SCAN+rVV10 run on AlMoSiN (space group P63mc) finished: density of states within about 0.2 eV of the Fermi level = 0.466 states/eV per atom
PBEsol on HSE06 bands + SOC run on InGa2P2As (space group I-4m2, #119) finished: electron mobility at 300 K (mean over directions) = 3496 cm²/(V s), electron mobility at 300 K (in the basal plane) = 3622 cm²/(V s), electron mobility at 300 K (along c) = 3242 cm²/(V s), hole mobility at 300 K (mean over directions) = 333.3 cm²/(V s), hole mobility at 300 K (in the basal plane) = 368.1 cm²/(V s), hole mobility at 300 K (along c) = 263.5 cm²/(V s)
r2SCAN run on Sc3Rb2CuO6 (space group C2/m, #12) finished: volume = 14 Å³ per atom
PBEsol run on V4Ni (space group C2/m, #12), lattice parameters set to V4Rh values finished: computed band gap = 0.0 eV
HSE06 run on 2H-YCuO2 (space group P6_3/mmc, #194) finished: computed smallest direct gap = 4.058 eV
PBEsol run on BaLaCu2Bi2 (space group P-3m1, #164) finished: volume = 27 Å³ per atom
LDA run on Mg2Al2S3Te2 (space group P-3m1, #164), external pressure of 4.5 GPa finished: lowest optical phonon at the zone centre (negative if imaginary) = 38.92 cm⁻¹
optB88-vdW run on Na2ZnSnCl6 (space group R3, #146), lattice parameters set to Na2CdSnCl6 values finished: computed band gap = 2.9 eV
r2SCAN run on Mg2Sc6BO (space group Fm-3m) (remark: doubtful: the average over energy may be far from the value at the Fermi level itself, and can even change the other way) finished: density of states within about 0.2 eV of the Fermi level = 1.032 states/eV per atom
PBEsol run on Ba2Ag2CoO2Se2 (space group I4/mmm) finished: density of states within about 0.2 eV of the Fermi level = 0.421 states/eV per atom, spin polarisation near the Fermi level = -77.87 %, largest spin moment on one atom = 2.002 μB [observed: ordered moment 3.97 μB (for Co, 5 K, powder neutron diffraction)]
PET-MAD-S 1.6 (machine-learned potential) run on CdAl4As4S (space group R3m, #160) finished: elastic constant C44 = 30.48 GPa, Poisson's ratio (Hill average) = 0.274, longitudinal speed of sound in a polycrystal = 5.363 km/s, transverse speed of sound in a polycrystal = 2.992 km/s, elastic Debye temperature = 347.2 K
PBEsol run on TaRu2Si (space group P4/mmm) (remark: without LO-TO splitting) finished: top optical phonon = 363 cm⁻¹
PET-OMAD-S (machine-learned potential) run on Y4Cu4O4SSe3 (space group P4mm, #99) finished: elastic constant C44 = 29.74 GPa, Poisson's ratio (Hill average) = 0.300, longitudinal speed of sound in a polycrystal = 4.747 km/s, transverse speed of sound in a polycrystal = 2.536 km/s, elastic Debye temperature = 338.1 K
HISS run on Ti2Rh3Au (space group P2/m, #10) finished: computed band gap = 0.0 eV
SevenNet-0 (machine-learned potential) run on Zn5S2SeTe2 (space group Cm, #8), under biaxial strain of +1% in the (001) plane finished: energy relative to the unstrained cell = 1.016 meV/atom, mean in-plane stress, positive in tension = 0.664 GPa
SOGGA run on SnHfSi2O8 (space group P2/m, #10) finished: energy of formation = -2.6 eV per atom
PBEsol+D3(BJ) run on CsRbMg2P2 (space group P4mm, #99) (remark: doubtful: it includes the strain energy of another functional's geometry) finished: energy of formation = -0.7 eV per atom
SCAN run on MgZnSSe (space group R3m, #160) finished: computed band gap = 2.5 eV
r²SCAN+SOC run on SrPtP (space group P-6m2) finished: volume = 22 Å³ per atom
PBEsol run on TiRu7 (space group Cmm2, #35) finished: volume = 14 Å³ per atom
HSE06 run on Be2Zn3Se4Te (space group Imm2, #44) finished: computed smallest direct gap = 2.455 eV
MACE-MPA-0 (machine-learned potential) run on Mg3BeP2O (space group P4/mmm, #123) finished: energy of formation = -0.9 eV per atom
PBEsol run on Rb3P (space group P6_3/mmc, #194) finished: elastic constant C33 = 30.23 GPa, elastic constant C44 = 4.27 GPa, Poisson's ratio (Hill average) = 0.335, longitudinal speed of sound in a polycrystal = 2.527 km/s, transverse speed of sound in a polycrystal = 1.259 km/s, elastic Debye temperature = 123.8 K
HSE12s run on Hf3MoRu2 (space group P4/mmm, #123) finished: bulk modulus = 198 GPa
r2SCAN run on CuGaGe2O6 (space group R3, #146) finished: energy of formation = -1.6 eV per atom
BLYP run on CsNaCdSe2 (space group I-4m2, #119) finished: volume = 34 Å³ per atom
HSE06 run on SrLaNb2O6 (space group I-42m) (remark: doubtful: it includes the strain energy of another functional's geometry) finished: energy of formation = -2.8 eV per atom
LDA run on ScAgZnAl (space group F-43m) (remark: without LO-TO splitting) finished: top optical phonon = 248 cm⁻¹
r2SCAN run on LiTaPtZn (space group F-43m, #216) finished: mean electron mass = 0.34 electron masses
HISS run on TiPtPdZn (space group I-4m2) finished: density of states within about 0.2 eV of the Fermi level = 0.084 states/eV per atom
WC run on GeNb2SiSb2 (space group P-4m2) finished: volume = 19 Å³ per atom
PBEsol+D3 run on NaSr2LaTe4 (space group P2/m, #10) finished: computed band gap = 0.8 eV